First-principles data

- ordered In0.75Ga0.25S in P3m1, No. 156: PBE+D3(BJ) enthalpy of formation -0.60 eV/atom
- Al4Sb3P in P-43m: GGA-PBEsol direction-averaged hole mass mh (harmonic mean) 0.197 m₀
- AsCu6SbSe8 in Amm2, No. 38, +1.5% (001) biaxial strain: r2SCAN meta-GGA mean atomic volume 22.3 A^3/atom
- CuMgO2 in P-6m2, No. 187: PET-OMat-S (machine-learned potential) mean atomic volume 11.2 A^3/atom
- La2O7Sn2 in Fd-3m, No. 227: GGA-PBEsol mean atomic volume 13.9 A^3/atom
- Co3Cu3Pt2 in P4mm, No. 99: GGA-PBEsol mean atomic volume 12.1 A^3/atom
- epsilon-Fe: GGA-PBE (remark: doubtful) bulk modulus B0 291 GPa; vs experiment: Fe (Im-3m): bulk modulus = 172 GPa (polycrystal, 298 K)
- ordered AlP0.6As0.4 in R3m, No. 160, lattice parameters set to Ga5P3As2 values: HSEsol calculated Eg^dir 2.980 eV
- WMo2VS8 in Imm2, -1.2% biaxial strain in the (010) plane: r2SCAN+D3(BJ) cell parameter a 3.132 Å, lattice constant b 24.44 Å, c-axis length 5.428 Å, crystallographic density Dx 5.461 g cm⁻³, average nearest-neighbor distance ⟨dNN⟩ 2.370 Å, minimum distance from S to its nearest neighbors 2.332 Å
- SOD-MgO: r2SCAN meta-GGA mean atomic volume 14.4 A^3/atom; vs experiment: MgO (Fm-3m): volume = 9.34 Å³/atom (diffraction)
- NiRu3 in P-6m2, No. 187, (0001) biaxial strain, ε∥ = +3%, ε⊥ = 0: PET-OMat-S (machine-learned potential) strain energy Es 42.19 meV/atom, average in-plane stress (tensile positive) 15.83 GPa
- GeS in P63/mmc, No. 194: rev-vdW-DF2 density of states within about 0.2 eV of the Fermi energy 0.127 states/eV per atom, ΔE relative to Cmcm 97.68 meV/atom
- Al3Cu2Pt in Fmm2, No. 42: GGA-PBE mean atomic volume 14.5 A^3/atom
- Al2HfO6Sr in R32, No. 155: GGA-PBEsol (remark: doubtful) direction-averaged hole mass mh (harmonic mean) 1.957 m₀
- BaClGe2Hf in Cc, No. 9, ε_[100] = -1.2%, uniaxial: r2SCAN meta-GGA longest Cl–neighbour distance in the first coordination sphere 2.627 Å, mean strain normal to the load axis 0.274 %
- L12 LaSn3: rSCAN (remark: doubtful) density of states within about 0.2 eV of the Fermi energy 0.568 states/eV per atom, Fermi-surface average of vF 6.485 10⁵ m/s
- Al6GaN7 in R3m, No. 160, -0.5% (0001) biaxial strain: SevenNet-l3i5+D3(BJ) (machine-learned potential) mean atomic volume 10.5 A^3/atom
- Ge3Si in P-6m2, +2% uniaxial strain along [0001]: r2SCAN meta-GGA strain energy Es 4.694 meV/atom, uniaxial normal stress (compression negative) 3.551 GPa
- willemite-II N4Si3 in I-43d, No. 220, +2% (001) biaxial strain: GFN1-xTB (tight binding) mean atomic volume 10.6 A^3/atom; vs experiment: unstrained N4Si3 (P63/m): volume = 10.40 Å³/atom (295 K, diffraction)
- ordered Mg0.2Cd0.8S in R3m, No. 160: MACE-MPA-0 (machine-learned potential) enthalpy of formation -0.80 eV/atom
- InSb3Se3Te3 in Cm, No. 8: DFT-LDA (remark: doubtful) density of states within about 0.2 eV of the Fermi energy 0.046 states/eV per atom
- CO2 in P6422, No. 181: HSE06@PBE calculated bandgap 8.67 eV
- AgMn8O13 in R-3, No. 148: r2SCAN meta-GGA magnetization M 1.41 Bohr magnetons per atom
- CrIn2O6 in P-31m, No. 162, ε_[0001] = +1.5%, uniaxial: MACE-MPA-0+D3(BJ) (machine-learned potential) frequency of the lowest Γ-point optical mode (negative values denote imaginary frequencies) 51.40 cm-1